GGA-PBE predicts that ordered Cd0.5Zn0.5O in R3m ((0001) in-plane biaxial strain of -1%) has a volume per atom of 14.4 Å^3/atom.
GGA-PBEsol gives ordered HfSnSe0.5S3.5 in P1 ((001) in-plane biaxial strain of +0.5%) a volume per atom of 20.3 Å^3/atom.
spline MEAM (force field) gives open-framework silicon (Si24) in Cmcm (at a pressure of 6 GPa) a volume per atom of 19.7 Å^3/atom. Experiment gives Si (Fd-3m) at ambient pressure a volume of 20.02 Å³/atom (300 K, diffraction).
GFN1-xTB (tight binding) predicts that ordered Sn0.1Si0.4Ge0.5 in I-4m2 (+1% axial strain along [110] at fixed cross-section) has a theoretical electronic band gap of 0.25 eV.